DFT results

compound & symmetry & case & functional & remark & result & measured \\
\hline
CaMg2Bi2 & P-3m1 & - & PET-OMat-S (machine-learned potential) & - & ΔHf -0.51 eV per atom & - \\
TiVO4 & Pmn21 & +1.5% biaxial strain in the (001) plane & PBE+U & - & net spin moment 0.17 Bohr magnetons per atom & - \\
In3ScN4 & P3m1 & on the lattice of In3AlN4 & DFT-PBEsol & - & C13 139.7 GPa; C33 251.2 GPa; C44 38.36 GPa; Poisson's ratio νH in the Hill approximation 0.384; longitudinal wave velocity of the polycrystalline aggregate 6.116 km s⁻¹; transverse elastic wave velocity in the polycrystal 2.650 km s⁻¹ & - \\
B2AlGaO6 & R-3 & at 15 GPa & DFT-PBE & - & atomic volume 8.0 Å^3/atom & - \\
ScInN2 & R-3m & -1.5% uniaxial strain along [0001] & DFT-PBE & - & atomic volume 12.2 Å^3/atom & - \\
α-GaPO4 & - & - & DFT-PBE & - & atomic volume 13.6 Å^3/atom & volume 12.74 Å³/atom (293 K, diffraction) \\
AgCuS & Cmcm & +2.4% uniaxial strain along [100], other dimensions held & DFT-PBEsol & - & strain energy per atom 3.714 meV per atom; uniaxial stress (tension positive) 2.973 GPa & - \\
MgPbS2 & R3m & - & WC & - & lowest zone-center optical phonon frequency (negative if imaginary) 28.03 cm⁻¹ & - \\
CsTlCl3 & Fm-3m & +1% uniaxial strain along [110] & rSCAN & - & strain energy per atom 0.080 meV per atom; uniaxial stress (tension positive) 0.101 GPa & - \\
tetragonal spinel Mn3O4 & - & +2% biaxial strain in the (100) plane, other dimensions held & DFT-HSE06 & not the ground state & net spin moment 1.86 Bohr magnetons per atom & unstrained Mn3O4 (body-centred tetragonal, I41/amd): saturation moment per atom 0.264 μB (0 K) \\
L12 Pt3Fe & Pm-3m & - & DFT (LDA) & not the ground state & atomic volume 14.0 Å^3/atom & volume 14.42 Å³/atom (diffraction) \\
CaCdO2 & P4/mmm & - & SCAN & doubtful: it includes the strain energy of another functional's geometry & ΔHf -2.29 eV per atom & - \\
GaAsP2 & - & nanosheet, +1.5% uniaxial strain along a shortest lattice vector, other dimensions held & HSE06@PBE & doubtful & electron affinity 5.03 eV & - \\
InSc3O6 & Cm & - & DFT-PBE & - & density ρ 4.520 g/cm3; average nearest-neighbor distance 2.060 angstrom; unit-cell parameter a 12.03 angstrom; b-axis lattice constant 3.213 angstrom; c-axis lattice parameter 6.860 angstrom; β (conventional cell) 106.7 ° & - \\
ScGaN2 & P4/mmm & -0.8% uniaxial strain along [100] & DFT-HSE06 & - & calculated VBM–CBM gap 0.55 eV & - \\
IrNiGe2 & P21/m & - & DFT-PBEsol & - & atomic volume 14.5 Å^3/atom & - \\